First-principles data

When the neutral point defect V(O) (site 2 of 6) in Hf3ZrO8 in Amm2, orthorhombic (24-atom cell, μi = μi(pure element)) is calculated with SevenNet-l3i5 (machine-learned potential), the formation energy is 6.44 eV. We ran PBE+D3 on a 2D sheet of Ga2TeSe in P63mc, hexagonal (4L) and found that its calculated band gap is 0.38 eV. Experimentally, GaTe0.5Se0.5 (alloy, monoclinic, C2/m) has a band gap of 1.8 eV (nanostructure, photoluminescence). We ran AM05 on the point defect Pb(Ga) in zinc-blende gallium nitride (sublattice concentration 1/27) (remark: doubtful: it includes the strain energy of another functional's geometry) and found that its substitution energy is 4.47 eV. We ran PBE on WMoSi4 in C2/m, monoclinic and found that its density of states within about 0.2 eV of the Fermi level is 0.085 states/eV per atom. When a 2D sheet of MoSTe in R3m, rhombohedral (thickness 1 layer) is calculated with PBE+D3(BJ), the cleavage energy is 0.67 J/m². We ran PBE on a (100)-oriented surface of IrSnO4 in Cmmm, orthorhombic (film 10.0 angstroms in thickness) and found that its surface energy is 1.44 J/m². We ran PBE on Ba2CaPbZr4O12 in I4/mmm, tetragonal (remark: doubtful: it includes the strain energy of another functional's geometry) and found that its energy of mixing from BaPbZr2O6 and BaCaZr2O6 in the P4/mmm structure is 0.510 meV/atom. We ran PBEsol on Rb2BrI in P4/mmm, tetragonal and found that its lattice constant a is 5.022 Å and its lattice constant c is 7.102 Å. When the (110) surface of zinc-blende CdTe in F-43m (11.4 Å film) is calculated with HSE06@PBE, the calculated smallest direct gap is 2.042 eV. As measured, bulk CdTe (zincblende, F-43m) has a band gap of 1.43 eV (298 K). When a 2D sheet of ZrSSe in R3m, rhombohedral (2L) is calculated with LDA, the cleavage energy is 0.28 J/m². We ran PBEsol on the (10-10) surface of SrCaMg4 in P63mc (5.5 Å film) and found that its work function is 2.87 eV. When a (110)-oriented surface of W4Mo in C2/m, monoclinic (film 12.7 angstroms in thickness) is calculated with r2SCAN (remark: doubtful: it includes the strain energy of another functional's geometry), the surface energy is 3.72 J/m². We ran r2SCAN on the (11-20) surface of BaNa2S2 in P-3m1 (13.6 Å film) and found that its mean distance to the nearest neighbour is 2.831 Å, its distance between the film's outermost nuclei is 11.28 Å and its shortest distance between two atoms is 2.705 Å. When the neutral point defect Sn(Te) in PbSnTe2 in R-3m, rhombohedral (supercell of 28 atoms) is calculated with PBEsol, the largest spin moment on one atom is 0.009 μB. When a (110)-oriented surface of L10 AuCu (film 8.0 angstroms in thickness) is calculated with PBEsol, the work function is 5.06 eV. When a (010)-oriented surface of IrPd2 in Cmmm, orthorhombic (film 5.8 angstroms in thickness) is calculated with PBEsol, the work function is 5.42 eV.